Formula & Symmetry & System & Theory & Remark & Result & measured \\
\hline
ordered W$_{0.25}$Mo$_{0.75}$S$_{0.75}$Se$_{1.25}$ & P3m1 & - & GFN1-xTB (tight binding) & - & cell volume per atom 18.9 Å³ per atom & - \\
iron phosphorus trisulfide (FePS$_3$) & C2/m & biaxially strained by +2.4% in the (001) plane, cell otherwise fixed & rev-vdW-DF2 & not the ground state & highest spin moment of any atom 3.162 μ_B; E(ε) − E(0) 9.826 meV/atom; mean in-plane stress (negative in compression) 3.507 GPa & unstrained FePS3 (monoclinic layered, C2/m): ordered moment 4.52 μB (single crystal, for Fe, 2 K, single-crystal neutron diffraction) \\
titania-II & - & under biaxial strain of +1.5% in the (010) plane & GFN1-xTB (tight binding) & - & cell volume per atom 9.3 Å³ per atom & unstrained TiO2 (P42/mnm): volume 10.41 Å³/atom (diffraction) \\
MoSn2S2Se4 & P-3m1 & at 4.5 GPa & DFT-PBEsol & - & calculated energy gap 0.00 eV & - \\
RbMoRuAs$_2$ & I-4m2 & - & DFT-PBE & - & cell volume per atom 23.5 Å³ per atom & - \\
GaSc3N4 & Pmmm & - & rSCAN & - & cell volume per atom 11.0 Å³ per atom & - \\
InGaN2 & Pmn21 & +2% biaxial strain in the (001) plane & PET-OMat-S (machine-learned potential) & - & cell volume per atom 14.2 Å³ per atom & - \\
Cu2Br3 & R-3c & - & DFT-r2SCAN & doubtful: it includes the strain energy of another functional's geometry & formation energy -0.46 eV per atom & - \\
Ga$_7$P$_4$Sb$_3$ & Cm & under biaxial strain of -0.75% in the (001) plane & DFT (LDA) & - & calculated energy gap 0.00 eV & - \\
MnP-type nickel monosilicide & Pnma & +0.5% [010] uniaxial strain & GFN1-xTB (tight binding) & doubtful: it relaxed to a cell whose proportions differ from the given one's by over 8% & cell volume per atom 13.9 Å³ per atom & unstrained NiSi (Pnma): volume 12.10 Å³/atom (diffraction) \\
ordered In$_{0.75}$Al$_{0.25}$Sb$_{0.5}$As$_{0.5}$ & C2 & - & MACE-MPA-0+D3(BJ) (machine-learned potential) & - & cell volume per atom 29.9 Å³ per atom & - \\
BaHfSn$_2$O$_7$ & Imma & - & DFT-PBEsol & - & directionally averaged hole effective mass (harmonic mean) 1.034 m_e & - \\